Calculated properties

ZrTa3WC5 (Cm), +1.5% biaxial strain in the (010) plane by DFT-PBEsol -> density of states within about 0.2 eV of the Fermi energy 0.325 states/eV per atom, energy difference ΔE with respect to the unstrained lattice 9.685 meV/atom, avg. in-plane stress (+ = tension) 9.199 GPa
Co2PdPtCu4 (P4mm, No. 99), biaxially strained by +1.5% in the (001) plane by PW91 -> magnetic moment 0.49 μ_B/atom
Sr2TiNbO6 (P4/mmm, No. 123), applied [110]–[001] shear of +3% by MACE-MPA-0 (machine-learned potential) -> energy difference ΔE with respect to the unstrained lattice 2.790 meV/atom, tangential stress 2.304 GPa
Au2AgSn2 (I41/amd, No. 141) by PBEsol+D3 -> calculated electronic band gap 0.00 eV
SnSi3O8 (R3m, No. 160), at a pressure of 1.5 GPa by DFT-PBE -> average volume per atom 19.6 A^3/atom
gold (Fm-3m, No. 225) by DFT-PBEsol -> stiffness matrix element C44 35.71 GPa [experiment: C44 42 GPa (fcc)]
TaNb2CN2 (Immm, No. 71) by DFT-PBE -> density of states within about 0.2 eV of the Fermi energy 0.427 states/eV per atom
GeSi3 (Pmn21) by DFT-PBEsol -> calculated minimum vertical band gap 0.523 eV
YPtGa3 (I-4m2, No. 119) by DFT-PBEsol -> crystallographic density Dx 9.224 g/cm³, mean nearest-neighbor separation 2.588 angstrom, unit-cell parameter a 4.047 angstrom, cell parameter along the c axis 10.84 angstrom, mean distance between the yttrium site and the 16 closest atoms 3.242 angstrom
GaAlN2 (P3m1, No. 156), biaxially strained by +1.6% in the (0001) plane by GW (G0W0@PBE) -> calculated electronic band gap 4.05 eV
B2NP (C2/m, No. 12), at a pressure of 1 GPa by HSE06@PBE -> calculated electronic band gap 0.56 eV
W4S3Se5 (P3m1, No. 156), (0001)-plane biaxial strain: +3%, cell clamped out of plane by HSE06@PBE -> calculated electronic band gap 0.94 eV
Nb4AlC3 (P63/mmc) by revTPSS -> average volume per atom 12.8 A^3/atom
Zr3O (R32, No. 155), -1% uniaxial deformation along [11-20] by DFT (LDA) -> average volume per atom 17.0 A^3/atom [experiment: unstrained Zr3O (R-3c): volume 17.83 Å³/atom (diffraction)]
Mo3SnS8 (P-6m2, No. 187), biaxially strained by -0.5% in the (0001) plane by r2SCAN+D3(BJ) -> unit-cell parameter a 3.258 angstrom, cell parameter along the c axis 24.53 angstrom, crystallographic density Dx 4.884 g/cm³, mean nearest-neighbor separation 2.442 angstrom, minimum distance from Sn to its nearest neighbors 2.500 angstrom, longest Sn–neighbour distance in the first coordination sphere 2.500 angstrom
CdHgS2 (P3m1), +2% uniaxial strain along [0001], other dimensions held by DFT (LDA) -> calculated electronic band gap 0.00 eV